MgSeO4 (space group I-4), +0.75% biaxial strain in the (001) plane; DFT-PBEsol; elastic strain energy: 0.100 meV/atom; avg. in-plane stress (+ = tension): 0.117 GPa
orthorhombic NbRu₃Al₂ (space group Cmmm, No. 65); BEEF-vdW; formation enthalpy: -0.65 eV per atom
rhombohedral Sc₂In₂AlN₅ (space group R3m, No. 160), at p = 4 GPa; DFT-PBEsol; static dielectric constant: 34.9
rhombohedral K₃BiF₆ (space group R3, No. 146); DFT-HSE06; calculated energy band gap: 6.28 eV
trigonal Pd₂AuSbSn (space group P3m1, No. 156); MACE-MPA-0 (machine-learned potential) (remark: without LO-TO splitting); highest optical phonon frequency at Γ: 176 cm^-1
trigonal InGa₃PSb₃ (space group P3m1, No. 156), under uniaxial strain of -1% in the [0001] direction; DFT-r2SCAN; calculated energy band gap: 0.00 eV
monoclinic Ag₂Se₃Mo₃O₁₆ (space group C2, No. 5); DFT-r2SCAN; average distance from the Se site to its first coordination shell: 1.772 Å
PdNiSn4 (space group P4/mmm), at 4 GPa; HSEsol; cell volume per atom: 20.0 Å³/atom
monoclinic RbPBr₆ (space group C2/m, No. 12), (001)-plane biaxial strain: +3%, cell clamped out of plane; DFT-PBEsol; calculated energy band gap: 0.24 eV
Ga3Al2P2Sb3 (space group R3m); MACE-MPA-0 (machine-learned potential); elastic stiffness coefficient c44: 25.66 GPa; Poisson's ratio νH in the Hill approximation: 0.299; theoretical Vickers hardness (Hv, empirical model): 4.334 GPa; polycrystalline P-wave velocity: 4.739 km/s; isotropic aggregate VS: 2.537 km/s; Debye temperature from elastic constants: 285.8 K
tetragonal SrTaIr₂Al (space group I4̄m2, No. 119); DFT-PBEsol; lowest optical phonon frequency at Γ (imaginary shown as negative): 116.7 cm^-1; basal-plane ρe-ph at room temperature: 41.44 μΩ cm; phonon-induced electrical resistivity in the c direction at room temperature: 47.78 μΩ cm; EPC constant λ: 0.421; electron mean free path at room temperature: 4.153 nm
HfSn2GeO8 (space group Cmm2); HSE06+BSE; n_BSE(589 nm): 2.048
orthorhombic TeO₂ (space group P2₁2₁2₁, No. 19); DFT-PBEsol (remark: without LO-TO splitting); highest optical phonon frequency at Γ: 776 cm^-1; vs experimental value: TeO2 (P43212): highest zone-centre phonon = 786 cm⁻¹ (single crystal, 85 K, Raman scattering)
orthorhombic KRb₃Cl₄F₄ (space group Amm2, No. 38), [001]–[100] shear strain: +3.6%; DFT-HSE06; average nearest-neighbour interatomic distance: 2.420 Å; shortest center-to-vertex distance in the Cl coordination polyhedron: 2.037 Å; longest Cl bond length in the first coordination shell: 2.505 Å
Cd2Fe3Si (space group R-3m); WC; calculated energy band gap: 0.00 eV
infinite-layer SrCuO₂; DFT-PBEsol; lowest optical phonon frequency at Γ (imaginary shown as negative): 147.5 cm^-1
rhombohedral Ca₃La₂ (space group R3̄m, No. 166); DFT-PBEsol; incompressibility: 22 GPa
Sc2CaSnO6 (space group R3); MACE-MPA-0 (machine-learned potential); incompressibility: 145 GPa
Fe3Cu4Ga (space group P4/mmm), on the lattice of Fe3Co4Ga; HISS; DOS within ~0.2 eV of EF: 0.251 states/eV per atom; electron spin polarization in an energy window around EF: -24.97 %; highest spin magnetic moment among all atomic sites: 3.419 Bohr magnetons
cubic TiFeNiAl (space group F4̄3m, No. 216), (001) in-plane biaxial strain of +4.5%; EAM (force field); cell volume per atom: 14.3 Å³/atom
Mg3SSe2 (space group P3m1); r²SCAN+D3(BJ)-ATM; formation enthalpy: -1.54 eV per atom
L12 TiZn3 (space group Pm-3m); DFT-PBEsol; incompressibility: 118 GPa
Zr2CSb (space group R-3m); DFT-r2SCAN; bulk resistivity at room temperature: 38.2 μΩ cm
rhombohedral Ca₂LaNbO₆ (space group R3, No. 146); DFT-r2SCAN (remark: without LO-TO splitting); highest optical phonon frequency at Γ: 723 cm^-1